Computed values

We ran DFT (LDA) on CaCuO$_{12}$V$_4$ (P-1, #2) (-1.5% biaxial strain in the (001) plane) and found that its computed band gap is 0.0 eV.
In experiments on Mo (Im-3m), the bulk modulus is 261.2 GPa (bcc, polycrystal, 293 K). When molybdenum is calculated with DFT (LDA), the bulk modulus is 297 GPa.
We ran PBE+U on FeLi$_3$Ni$_2$O$_6$ (C2/m, #12) and found that its formation energy is -1.7 eV per atom.
When Ba3ZrNb2O9 (P4/mmm) is calculated with DFT-PBEsol, the density of states within about 0.4 eV of the Fermi level is 0.177 states/eV per atom.
When S$_8$Sn$_3$Ti (Pm, #6) (+1.6% biaxial strain in the (001) plane, other dimensions held) is calculated with PBE+D3(BJ), the density of states within about 0.4 eV of the Fermi level is 0.134 states/eV per atom, the energy relative to the unstrained cell is 4.963 meV/atom and the mean in-plane stress, positive in tension is 2.337 GPa.
When Cd$_3$O$_4$Zn (P-1, #2) (Cm order) is calculated with PBE0 (remark: doubtful: it includes the strain energy of another functional's geometry), the energy relative to the C2/m order is 0.001 meV/atom.
When BiMg$_3$Ni (P4$_2$/mnm, #136) is calculated with DFT-PBE, the largest spin moment on one atom is 0.000 μB.
When BaFe$_2$HfO$_6$ (R3, #146) is calculated with DFT-PBEsol, the volume is 12 Å³ per atom.
We ran MACE-MPA-0 (machine-learned potential) on Ag$_3$Sn$_2$Zn$_3$ (Pm, #6) (remark: without LO-TO splitting) and found that its highest zone-center phonon frequency is 147 cm⁻¹.
We ran SevenNet-0 (machine-learned potential) on a two-dimensional crystal of cadmium diiodide (-3% biaxial strain in its plane) (remark: without LO-TO splitting) and found that its highest zone-center phonon frequency is 127 cm⁻¹.
As measured, La2NiO4 (Cmce) has a volume of 13.47 Å³/atom (diffraction). When LTO La$_2$NiO$_4$ is calculated with DFT-PBE (remark: not the ground state), the volume is 14 Å³ per atom.
We ran DFT (r2SCAN) on AlGa$_3$N$_4$ (Cmmm, #65) (on the lattice of Sc3AlN4) (remark: without LO-TO splitting) and found that its highest zone-center phonon frequency is 545 cm⁻¹.
We ran HSE06@PBE on a two-dimensional crystal of tin(II) oxide (+0.8% biaxial strain in its plane) and found that its ionization potential is 6.0 eV.
When CaH2 (Pnma) at ambient pressure is measured, the volume is 11.98 Å³/atom (diffraction). We ran DFT-PBEsol on calcium dihydride (Fm-3m, #225) (at 4.5 GPa) and found that its volume is 12 Å³ per atom.
We ran DFT-PBE on caesium peroxide (Immm, #71) and found that its hole mass (harmonic mean over directions) is 1.812 m_e.
When Al$_2$AsP (Ima2, #46) is calculated with DFT (r2SCAN) (remark: doubtful: it includes the strain energy of another functional's geometry), the formation energy is -0.7 eV per atom.
We ran DFT-PBEsol on Mg$_2$O$_3$Zn (I4/mmm, #139) (-0.75% biaxial strain in the (001) plane) and found that its lowest optical phonon at the zone centre (negative if imaginary) is 162.3 cm⁻¹, its mean electronic relative permittivity is 3.825, its long-wavelength refractive index (mean over directions) is 1.956 and its birefringence (extraordinary less ordinary index) is -0.021.
We ran DFT-PBE on GeSi (Pm, #6) (-1% biaxial strain in the (001) plane) and found that its lattice constant a is 6.787 Å, its lattice constant b is 3.923 Å, its lattice constant c is 13.04 Å, its density is 3.854 g/cm³, its mean distance to the nearest neighbour is 2.396 Å and its shortest distance from Si to its first shell of neighbours is 2.369 Å.
When zirconium chloride (P2/c, #13) (at 6 GPa) is calculated with PBE+D3(BJ) (remark: doubtful), the hole mass (harmonic mean over directions) is 1.158 m_e.
We ran PET-OMat-S (machine-learned potential) on As$_2$GaIn$_2$P (Imm2, #44) (remark: without LO-TO splitting) and found that its highest zone-center phonon frequency is 303 cm⁻¹.
We ran rev-vdW-DF2 on CGe$_2$Si (P3m1, #156) (at 1.5 GPa) and found that its density of states within about 0.2 eV of the Fermi level is 0.424 states/eV per atom and its mean Fermi velocity is 6.192 10⁵ m/s.
Measurements on SiO2 (P42/mnm) find an optical gap of 8.75 eV (single crystal, 290 K, optical absorption threshold). We ran GW (G0W0@PBEsol) on stishovite (SiO2) (P42/mnm) and found that its computed smallest direct gap is 8.453 eV.
When GaIn$_3$O$_6$ (R32, #155) (R32 order with 50% unlike pairs) is calculated with DFT-PBE, the volume is 12 Å³ per atom.
When Ge$_3$Si (P3m1, #156) (-1.5% uniaxial strain along [0001]) is calculated with DFT-PBEsol, the lowest optical phonon at the zone centre (negative if imaginary) is 49.17 cm⁻¹.
We ran DFT-PBE on a sheet of VPt2Se6 and found that its work function is 5.3 eV.
When Al$_2$C$_4$Ta$_3$W$_3$ (P-3m1, #164) is calculated with LAK, the density of states within about 0.4 eV of the Fermi level is 0.449 states/eV per atom.
We ran RPBE on dicobalt silicide (Pnma, #62) (spins ferromagnetic) and found that its net magnetic moment is 0.2 μB per atom.
We ran DFT-PBE on GeSi$_2$Sn (P3m1, #156) and found that its lowest optical phonon at the zone centre (negative if imaginary) is 57.62 cm⁻¹.
When platinum ditelluride (P-3m1, #164) is calculated with r2SCAN+D3(BJ) (remark: without LO-TO splitting), the highest zone-center phonon frequency is 171 cm⁻¹.
When N$_5$Nb$_3$Zr$_2$ (R-3m, #166) is calculated with MACE-MPA-0 (machine-learned potential), the volume is 11 Å³ per atom.
We ran SevenNet-l3i5 (machine-learned potential) on AlCu$_2$Pt$_2$ (I4/mmm, #139) (remark: doubtful: it relaxed to a cell whose proportions differ from the given one's by over 8%) and found that its lowest optical phonon at the zone centre (negative if imaginary) is 67.33 cm⁻¹.
We ran DFT-PBE on GeHf$_4$O$_{16}$SiSn$_2$ (Pmmm, #47) (-0.5% uniaxial strain along [010]) and found that its computed band gap is 1.9 eV.